Within HSE06 hybrid DFT, trigonal CdZnTe2 (P3m1, no. 156) (cell parameters taken from PbZnTe2) is found to have a computed band-gap energy of 0.00 eV.
Within rev-vdW-DF2, hexagonal Sc3AlN (P63/mmc, no. 194) is found to have a volume of 17.5 Å3/atom.
Within r²SCAN+rVV10, tetragonal CoNi3 (I4/mmm, no. 139) is found to have a formation energy from the elements of 0.00 eV atom⁻¹.
trigonal Zr2Ru (P-3m1, no. 164) (cell parameters taken from Ta2Ru) was studied in PET-MAD-S 1.6 (machine-learned potential) (remark: without LO-TO splitting), where its highest phonon wavenumber at q = 0 (without LO–TO splitting) equals 257 cm⁻¹.
Within AFQMC, cubic MgSiO3 perovskite is found to have a bulk modulus B of 261 GPa. In experiments on MgSiO3 (bridgmanite (perovskite)), the bulk modulus is 253 GPa (polycrystal, 298 K, adiabatic, Brillouin scattering).
rhombohedral In3GaAs3Sb (R3m, no. 160) was studied in r2SCAN meta-GGA (remark: doubtful: the gap is so narrow that the bands may be crossed or inverted), where its computed band-gap energy equals 0.03 eV.
tetragonal AlP (P42/mnm, no. 136) (biaxially strained by +1% in the (100) plane) was studied in GGA-PBEsol, where its volume equals 21.5 Å3/atom.
Within r2SCAN meta-GGA, GeSi2 (I-4m2) (+2.4% uniaxial strain along [001]) is found to have an E_strained − E_unstrained of 4.647 meV atom⁻¹ and a uniaxial stress (+ tensile, − compressive) of 3.091 GPa.
Within HISS, monoclinic Cu10SnGe (C2/m, no. 12) (at 6 GPa) is found to have a computed band-gap energy of 0.00 eV.
Within OFR2, cubic Nb6RuIr (Pm-3, no. 200) is found to have a mean density of states in a window of roughly ±0.4 eV centred on E_F of 0.690 states/eV per atom and a mixing enthalpy with respect to Pm-3n Nb3Ir and Pm-3n Nb3Ru of -5.870 meV atom⁻¹.
Within DFT-LDA, La4RuAu (Cmmm) is found to have a mean density of states in a window of roughly ±0.2 eV centred on E_F of 1.154 states/eV per atom.
Within GGA-PBEsol, tetragonal Al2GeTe (I-42d, no. 122) (+1.5% [100]/[001] shear strain) is found to have a min. optical phonon freq. at Γ (imag. as negative) of 65.86 cm⁻¹.
Mo4InC2As (P-6m2) was studied in PET-OMAD-S (machine-learned potential), where its C44 equals 96.58 GPa, its Poisson's ratio (Hill) equals 0.320, its longitudinal sound velocity v_l (polycrystalline) equals 5.612 km/s, its shear sound speed (polycrystalline) equals 2.888 km/s and its θ_D from the mean sound velocity equals 401.4 K.
Within SevenNet-0 (machine-learned potential), tetragonal ZrNbN2 (P4/mmm, no. 123) (+3.38% [110]/[001] shear strain) is found to have a min. optical phonon freq. at Γ (imag. as negative) of -210.9 cm⁻¹.
trigonal Li3Lu2ScTe6 (P-31m, no. 162) was studied in GGA-PBEsol, where its volume equals 25.8 Å3/atom.
Within GGA-PBEsol, orthorhombic Cu3Al5 (Cmm2, no. 35) is found to have an electron-phonon resistivity at 300 K of 5.8 micro-ohm cm.
RbKCsRhH6 (P3m1) was studied in GGA-PBEsol, where its CBM effective mass equals 0.61 m_e.
tetragonal HfZrSi2O8 (I-4m2, no. 119) was studied in r²SCAN+D3(BJ)-ATM, where its highest phonon frequency at q = 0 for the cell used in the calculation equals 1025 cm⁻¹.
monoclinic RbGeH2 (C2, no. 5) was studied in HSE06 hybrid DFT, where its bulk modulus B equals 9 GPa.
Within r2SCAN meta-GGA, CsCaCO3F (P-6m2) (remark: doubtful) is found to have a harmonic average of the effective mass of holes over crystal directions of 1.727 m_e.
Within GGA-PBEsol, antiperovskite Sr3SnO (Pm-3m, no. 221) (uniaxially strained by -1.6% along [001]) is found to have a min. optical phonon freq. at Γ (imag. as negative) of 82.81 cm⁻¹.
Within r2SCAN meta-GGA, orthorhombic Zn3STe2 (Imm2, no. 44) (remark: without LO-TO splitting) is found to have a highest phonon wavenumber at q = 0 (without LO–TO splitting) of 298 cm⁻¹.
Within mBJ, tetragonal GeSi6C7 (I-4m2, no. 119) is found to have a harmonic average of the effective mass of holes over crystal directions of 0.542 m_e.
Within GGA-PBEsol, rock-salt CdS (Fm-3m) (+1% biaxial strain in the (111) plane) is found to have a volume of 20.0 Å3/atom. As measured, unstrained CdS (F-43m) has a volume of 24.81 Å³/atom (diffraction).
rhombohedral RaAl2Br6 (R3, no. 146) was studied in LAK (remark: doubtful: it includes the strain energy of another functional's geometry), where its formation energy from the elements equals -1.67 eV atom⁻¹.
tetragonal NaMgAsO4 (I-4, no. 82) was studied in TASK (remark: doubtful), where its harmonic average of the effective mass of holes over crystal directions equals 7.217 m_e.
rhombohedral In2Al3As3P2 (R3m, no. 160) (biaxially strained by -0.5% in the (0001) plane) was studied in RS-DDH, where its computed band-gap energy equals 2.09 eV.
rhombohedral RaBaSe2 (R-3m, no. 166) was studied in HISS, where its min. optical phonon freq. at Γ (imag. as negative) equals 63.38 cm⁻¹.
monoclinic Ba2La2O2Se2S (C2/m, no. 12) was studied in r2SCAN meta-GGA, where its volume equals 27.2 Å3/atom.
Within r2SCAN meta-GGA, RbK2TlBr4 (P2/m) is found to have a volume of 37.7 Å3/atom.
orthorhombic Sr2CdSb2 (Cmc21, no. 36) (uniaxially strained by -0.5% along [001]) was studied in AM05, where its E_strained − E_unstrained equals 0.087 meV atom⁻¹ and its uniaxial stress (+ tensile, − compressive) equals -0.112 GPa.
trigonal Al4N2PAs (P3m1, no. 156) (cell parameters taken from Ga4N2PAs) was studied in PET-OMat-S (machine-learned potential), where its min. optical phonon freq. at Γ (imag. as negative) equals 68.39 cm⁻¹.